Simulation summary

AM05 gives pyrite-type RhSe2 [Pa-3] an average volume per atom of 17.9 Å^3/atom. Measurements on it find a volume of 17.84 Å³/atom (diffraction).
LDA gives Li(H2SeO3)(HSeO3) [Pc] an a-axis length of 5.306 angstrom, a unit cell dimension b of 7.647 angstrom, a unit-cell edge length c of 6.806 angstrom and a β angle of 122.10 degrees.
LDA gives YCo3B2 [P6/mmm] an a-axis length of 4.907 angstrom and a unit-cell edge length c of 2.948 angstrom. Experiment gives YCo3B2 (P6/mmm) a = 5.033 Å (298 K).
revPBE gives CdSiP2 [No. 122] a formation energy from the elements of -0.22 eV atom⁻¹. When it is measured, the formation enthalpy is -108.8 kJ/mol.
HSE06+D3 predicts that sulvanite Cu3NbS4 [P-43m] has a theoretical band gap Eg of 2.64 eV.
revPBE+D3 predicts that omeiite (OsAs2) [No. 58] has a formation energy from the elements of -0.27 eV atom⁻¹.
r²SCAN predicts that Ir2S3 [Pbcn] has an a-axis length of 8.502 angstrom, a unit cell dimension b of 6.027 angstrom and a unit-cell edge length c of 6.167 angstrom.
BLYP predicts that β-brass (CuZn) has a vL of 3.91 km/s, a speed of sound (shear) of 1.60 km/s and a characteristic Debye temperature Θ of 176 K. In the lab, CuZn (Pm-3m) shows a Debye temperature of 252 K (β' (CsCl type), Debye model fit to second-order Doppler shift, Mössbauer second-order Doppler shift).
BLYP gives ErPO4 [No. 141] (remark: the highest of several in any direction) a longitudinal-optical (LO) phonon frequency at the Brillouin zone center of 1120 1/cm.
GGA-PBEsol gives zircon-type TbVO4 an average volume per atom of 13.3 Å^3/atom. When it is measured, the volume is 13.58 Å³/atom (diffraction).
r2SCAN+rVV10 predicts that AgSbO3 [No. 227] has a formation energy from the elements of -1.20 eV atom⁻¹.
revTPSS predicts that La2O2Te [No. 139] has an average volume per atom of 22.2 Å^3/atom. Experimentally, it has a volume of 22.13 Å³/atom (diffraction).